| Compound | Space group | System | Theory | Remark | Theoretical energy band gap [eV] | observed |
|---|---|---|---|---|---|---|
| PbCdSSe | R-3m | keeping the PbHgSSe lattice | AM05 | - | 0.57 | - |
| PAs3Te6 | P21/m | - | DFT-LDA | - | 0.00 | - |
| hexagonal Sb2Te | P-3m1 | - | r²SCAN+D3(BJ) | - | 0.00 | - |
| C<sub>4</sub>H<sub>6</sub>AuF<sub>6</sub>N<sub>2</sub>P | Pa-3 | uniaxial ε_[110] = +2%, ε<sub>⊥</sub> = 0 | rVV10 | doubtful: the cells may differ in a second way, such as a distortion that only some of them made, so their differences needn't come from the stated change | 4.45 | - |
| LaF2I | R-3m | +3% biaxial strain in the (0001) plane, other dimensions held | PBEsol+D3 | - | 2.91 | - |
| SnSSe | P63mc | +3% biaxial strain in the (0001) plane | GW (G0W0 from PBE) | - | 1.17 | SnSSe (alloy, P-3m1): band gap 1.59 eV (nanostructure, diffuse reflectance) |
| orthorhombic Bi2Se3 | Pnma | +2.25% shear strain between [010] and [001] | r2SCAN meta-GGA | - | 1.26 | unstrained Bi2Se3 (trigonal layered, R-3m): band gap 0.2 eV (optical measurement) |
| K<sub>2</sub>ZrTiO<sub>6</sub> | Cm | uniaxial ε_[100] = +1.6%, ε<sub>⊥</sub> = 0 | DD-r²SCANH | - | 4.85 | - |
| In2SeS | P-3m1 | - | r²SCAN+D3(BJ) | - | 1.06 | - |
| BeZnHgSe<sub>3</sub> | Cm | - | B3LYP | - | 2.11 | - |
| 1T-niobium disulphide | - | [11-20] axis strained uniaxially by -1% | vdW-DF | - | 0.00 | unstrained NbS2 (P63/mmc): band gap 0 eV (a metal, no gap) |
| CsKOsO<sub>4</sub> | I-4 | - | SOGGA11-X | - | 4.48 | - |
| IrAgNi2Al4 | R-3m | - | r2SCAN meta-GGA | - | 0.00 | - |
| ordered MoS<sub>0.5</sub>Te<sub>1.5</sub> | P3m1 | - | rev-vdW-DF2 | - | 0.00 | - |
| C7H6FN3O4S2 | P1 | +2.4% biaxial strain in the (001) plane, other dimensions held | rVV10 | - | 3.37 | - |
| Ca<sub>2</sub>Cu<sub>3</sub>PdGe<sub>2</sub>P<sub>2</sub> | C2 | +2.4% (001) biaxial strain, out-of-plane dimension fixed | r2SCAN meta-GGA | - | 0.00 | - |
| CrFe<sub>2</sub>S<sub>4</sub> | P-1 | - | r2SCAN meta-GGA | - | 0.00 | - |
| CdZn<sub>2</sub>STe<sub>2</sub> | C222 | - | HSE06 hybrid DFT | - | 0.66 | - |
| ZrPt<sub>4</sub>Au<sub>4</sub> | I4/mmm | - | r2SCAN meta-GGA | - | 0.00 | - |
| BaAg<sub>2</sub>Ge<sub>2</sub> | I4/mmm | [100] axis strained uniaxially by +0.8% | MVS | - | 0.00 | - |
| GaAl<sub>2</sub>B<sub>2</sub>As<sub>5</sub> | R3m | keeping the InAl<sub>2</sub>B<sub>2</sub>As<sub>5</sub> lattice | HSE06 hybrid DFT | - | 0.92 | - |
| Mg<sub>3</sub>GaSn<sub>4</sub> | Pmmm | (001) in-plane biaxial strain of +1% | r2SCAN meta-GGA | - | 0.00 | - |
| TaCo<sub>5</sub> | Cmmm | FM | GAM | - | 0.00 | - |
| Mo<sub>2</sub>NiCuAl<sub>6</sub> | Amm2 | - | DFT-LDA | - | 0.00 | - |
| orthorhombic zinc germanium nitride | - | [100] axis strained uniaxially by +2.25% | HSE06 hybrid DFT | - | 3.18 | unstrained ZnGeN2 (Pna21): band gap 3.2 eV (powder, diffuse reflectance at room temperature) |
| TiZrCN | P4/mmm | - | optB88-vdW | - | 0.00 | - |
| Hf2Sn | I4/mmm | +3% biaxial strain in the (001) plane | GGA-PBEsol | - | 0.00 | - |
| ordered Si<sub>0.5</sub>Ge<sub>2.5</sub>N<sub>4</sub> | Pm | sheared by +1.8% between the [001] and [010] axes | evGW0@r²SCAN | - | 4.83 | - |
| RbNaSc<sub>2</sub>S<sub>4</sub> | P-6m2 | - | DD-RSH-CAM | - | 3.34 | - |
| BaBi<sub>2</sub> | Fd-3m | - | HSE06 hybrid DFT | - | 0.00 | - |
| hcp copper | P6<sub>3</sub>/mmc | (0001) in-plane biaxial strain of +1.5% | sX-LDA | - | 0.00 | unstrained Cu (Fm-3m): band gap 0 eV (a metal, no gap) |
| tetragonal lead monoxide | - | [100] axis strained uniaxially by -2% | MN15 | - | 3.39 | unstrained PbO (litharge (α, tetragonal), P4/nmm): band gap 1.9 eV |